Co2MnAl [Fm-3m] by r²SCAN → net spin moment 1.03 μB per atom [experiment: saturation moment per atom 1.018 μB]